First-principles data

Q: What does r²SCAN give for orthorhombic YWO4 in Cmmm, orthorhombic?
A: The volume is 13 Å³/atom.

Task: estimate the HSE06+D3 result for triclinic C6H5BrN2 in P-1, triclinic.
Answer: volume 13 Å³/atom

Task: estimate the GGA-PBEsol result for tetragonal CaLaFe4Pb4 in P4/mmm, tetragonal.
Answer: net magnetization 1.0 μB/atom

Task: estimate the GGA-PBEsol result for orthorhombic TlSbF8 in Amm2, orthorhombic.
Answer: absorption edge at α = 10 μm⁻¹ 3.804 eV, optical reflectivity at a wavelength of 589 nm 9.658 %, RI at 589 nm 1.890, extinction coefficient at 589 nm 0.126, RI at 193 nm 1.258 and extinction coefficient at 193 nm 0.570

Q: What does LDA give for NbSn3Se6Te2 in P3m1?
A: The calculated E_g is 0.0 eV.

Task: estimate the EAM (force field) result for tetragonal Ni2AgPb in P4/mmm, tetragonal (remark: doubtful: it relaxed to a cell whose proportions differ from the given one's by over 8%).
Answer: S-wave velocity of the polycrystalline material 1.537 km s⁻¹ and Debye temperature from elastic wave velocities 199.8 K

Q: What does HSEsol give for tetragonal K4Cd4As2BiSb in I4mm, tetragonal (-2.4% (110) biaxial strain)?
A: The calculated E_g is 0.5 eV.

Q: What does PET-OMat-S (machine-learned potential) give for gamma′-Ni3Al?
A: The volume is 11 Å³/atom.

Task: estimate the AM05 result for NbCrN in P4/nmm.
Answer: volume 11 Å³/atom
In experiments on it, the volume is 11.36 Å³/atom (diffraction).

Task: estimate the HSE06+D3(BJ) result for C16H10O4S10 in P-1 (at 1 GPa) (remark: doubtful: the cell isn't fully relaxed; without LO-TO splitting).
Answer: top zone-centre optical mode 3218 cm⁻¹

Task: estimate the GGA-PBEsol result for trigonal CoCu in P-3m1, trigonal (pressurized to 10 GPa).
Answer: net magnetization 0.8 μB/atom

Q: What does GGA-PBEsol give for hexagonal TiBi in P63/mmc, hexagonal (initially NiAs-type)?
A: The N(E) within ~0.2 eV of E_F is 0.944 states/eV per atom, the Fermi velocity averaged over the Fermi surface is 2.221 10⁵ m/s and the total energy with respect to the CsCl structure type is -142.1 meV atom⁻¹.